Calculated properties

crystal  space group  system  measured  functional  remark  result
hexagonal TaZn2  P63/mmc, hexagonal  -  -  DFT (r2SCAN)  -  shear modulus 105 GPa; modulus of elasticity in tension 261 GPa
Cu2HgSiTe2Se2  C2  -  -  r²SCAN+rVV10  -  ρ 6.44 g cm⁻³; formation energy with respect to competing phases 31 meV per atom; E_coh per atom 3.25 eV atom⁻¹
triclinic SrCaCo(PO4)2  P-1, triclinic  -  -  r²SCAN+U  -  net magnetic moment μ 0.0 μB/atom
CaNiO2  R-3m  -  -  r²SCAN+U  -  cell volume per atom 11 Å³ per atom
triclinic TiTe7Se8O32  P1, triclinic  -  -  r²SCANh  -  net magnetic moment μ 0.0 μB/atom
rhombohedral Sc2Ag2Zn15  R-3m, rhombohedral  -  -  DFT (r2SCAN)  -  net magnetic moment μ 0.0 μB/atom
tetragonal MnInAlSe4  I-4, tetragonal  -  -  DFT (r2SCAN)  -  equilibrium crystal shape (ECS) elongation 1.15; flatness of the crystal's equilibrium form 1; area-averaged γ of the equilibrium crystal shape (ECS) 0.51 J/m2; energy of formation for a particle 5 nanometres in size -0.785 eV atom⁻¹; Wulff crystal sphericity 0.917
orthorhombic PbDy4Te3  Cmmm, orthorhombic  -  -  DFT (r2SCAN)  -  formation energy -1.4 eV atom⁻¹
hexagonal Y4InN3  P63/mmc, hexagonal  -  -  hybrid DFT (HSE06)  -  calculated VBM–CBM gap 0.0 eV
cubic Sc6Mg2N  Fm-3m, cubic  -  -  DFT (r2SCAN)  -  K0 65 GPa
orthorhombic Mg2ZnO3 (001) surface  Immm, orthorhombic  -  -  r²SCAN+rVV10  -  surface formation energy 1.2 J/m2
Ruddlesden-Popper dicalcium manganate (001) surface  I41/acd, tetragonal  -  -  DFT (r2SCAN)  -  VBM depth below vacuum 4.3 eV
tetragonal Ca2AgGa7  P-4m2, tetragonal  -  -  DFT (r2SCAN)  -  net magnetic moment μ 0.0 μB/atom
trigonal BaMg2P2 (10-11) surface  P-3m1, trigonal  -  -  DFT (r2SCAN)  -  VBM depth below vacuum 3.8 eV
Zr2TcRu  Fm-3m  (110) surface  -  the study of adsorption in BEEF-vdW (on RPBE's structures)  -  Bayesian error estimate σ for the adsorption energy of hydrogen (BEEF-vdW) 0.06 eV
phi-AgIn2  I4/mcm  (110) surface  -  BEEF-vdW, on RPBE's structures  relaxed again to a volume 9% larger than its try's  ΔE_ads of O* (DFT, BEEF-vdW) 0.31 eV; OOH adsorption energy (BEEF-vdW) 3.04 eV; ΔΔE_ads(O − OOH) from DFT with BEEF-vdW -2.73 eV
1:2 ordered perovskite barium magnesium tantalate  -  -  volume = 13.65 Å³/atom (diffraction)  r²SCAN+rVV10  -  cell volume per atom 14 Å³ per atom
Mg2ZnSeS2  Cmc21  -  -  an optimally tuned hybrid (PBE-based)  -  tuned short-range exact-exchange admixture 40.3 %; quadratic spread of the Wannier function used to tune the functional 2.22 Å²
orthorhombic Ti3Ru  Immm, orthorhombic  -  -  DFT (r2SCAN)  -  K0 156 GPa
cubic K2Sn2O3 (211) surface  I213, cubic  -  -  r²SCAN+rVV10  -  surface formation energy 0.7 J/m2
monoclinic V2O3(SeO4)2  C2/c, monoclinic  -  -  DFT (r2SCAN)  -  K0 36 GPa
orthorhombic BaPd5Sn3  Cmcm, orthorhombic  -  -  DFT (r2SCAN)  -  cell volume per atom 22 Å³ per atom
Rb2Cd2TeO6  C2/m  -  -  DFT (r2SCAN)  -  net magnetic moment μ 0.0 μB/atom
tetragonal ScRhAl  I4mm, tetragonal  -  -  DFT (r2SCAN)  -  K0 125 GPa